{"compound": "ScPdSi", "space_group": "P6̄m2", "method": "GGA-PBEsol", "product of resistivity and electron mean free path in the ab plane [10⁻¹⁶ Ω m²]": 23.65, "c-axis resistivity–mean free path product [10⁻¹⁶ Ω m²]": 11.99, "Poisson's ratio νH in the Hill approximation": 0.296, "polycrystalline longitudinal elastic wave velocity vl [km s⁻¹]": 5.953, "S-wave velocity of the polycrystalline material [km s⁻¹]": 3.202, "Debye characteristic temperature from elastic data [K]": 421.0, "experiment": "ScPdSi (orthorhombic TiNiSi type, Pnma): Debye temperature 354 K (calorimetric, heat capacity)"}
{"compound": "Ga₂Se₂Te", "space_group": "I4₁md", "method": "GGA-PBEsol", "volume [A^3/atom]": 28.2, "experiment": "volume 28.26 Å³/atom (diffraction)"}
{"compound": "cubic perovskite CsYbCl₃", "space_group": "Pm3̄m", "method": "HSE", "lowest Γ-point phonon frequency excluding acoustic modes (imaginary reported as negative) [cm-1]": 34.28}
{"compound": "KRb₃Sr₄Bi₃As", "space_group": "I4mm", "method": "r2SCAN+SOC", "electron band mass [m₀]": 0.19}
{"compound": "ordered Sr₂Zn₀.₅Cd₀.₅Bi₂", "space_group": "Cm", "system": "(001) plane strained biaxially by +3.6%", "method": "PBE0", "energy difference ΔE with respect to the unstrained lattice [meV per atom]": 16.13, "average in-plane stress (σxx + σyy)/2 (tensile > 0) [GPa]": 2.022}
{"compound": "SrCaZrPbO₆", "space_group": "R3", "system": "-0.8% strain applied along the [11̄00] axis", "method": "GGA-PBEsol", "theoretical minimum direct energy gap [eV]": 2.566}
{"compound": "SbSe₂S₃F", "space_group": "P1", "method": "GW (G0W0@r2SCAN)", "theoretical minimum direct energy gap [eV]": 1.813}
{"compound": "Ti₄Pt₄PbSi₃", "space_group": "I4̄2m", "method": "SCAN", "remark": "doubtful: it includes the strain energy of another functional's geometry", "ΔHf [eV atom⁻¹]": -1.09}